formula  symmetry  case  method  result  experiment
PdPt  P4/mmm, tetragonal  lattice parameters set to NiPt values  EAM (force field)  Hill shear modulus 82.14 GPa; Young's modulus E in the Hill approximation 232.6 GPa; elastic stiffness constant C11 597.2 GPa; elastic stiffness constant C12 357.6 GPa; elastic stiffness constant C13 442.6 GPa; elastic stiffness constant C33 473.1 GPa  -
VWCN  R3m, rhombohedral  -1% [0001] uniaxial strain  PBEsol  cell volume per atom 9.6 Å3/atom  -
ZrPtS4  P2/m, monoclinic  +1.5% [010] uniaxial strain  PBE+D3(BJ)  effective mass of electrons 0.45 mₑ  -
ZrO2  Pca21  -  PBEsol  cell volume per atom 11.2 Å3/atom  volume 11.28 Å³/atom (diffraction)
ordered PtGe0.125Si0.875  Pm, monoclinic  -2% [001] uniaxial strain  SevenNet-l3i5 (machine-learned potential)  cell volume per atom 15.6 Å3/atom  -
HfTi2VO8  P-4m2, tetragonal  ε_biax = +3.6% in the (001) plane  vdW-DF2  electronic DOS in a window of about ±0.4 eV centered on the Fermi energy 0.280 states/eV per atom; spin polarization near the Fermi level 88.94 %; largest atomic spin magnetic moment 0.915 μ_B  -
SiSn  Cm  -  PBE  electronic DOS in a window of about ±0.2 eV centered on the Fermi energy 0.039 states/eV per atom  -
Ti2NbTa2C5  C2/m, monoclinic  ε_biax = +1.5% in the (100) plane  SevenNet-0 (machine-learned potential)  strain energy 6.625 meV atom⁻¹; mean biaxial stress (tension positive) 6.471 GPa  -